* 3R-CuAlO2, -0.8% biaxial strain in the (0001) plane: GGA-PBEsol (remark: doubtful) hole mass (harmonic mean over directions) 2.036 m_e; vs experiment: unstrained CuAlO2 (delafossite 3R, R-3m): hole mass 0.9 m_e (single crystal, in the basal plane, 300 K, ARPES)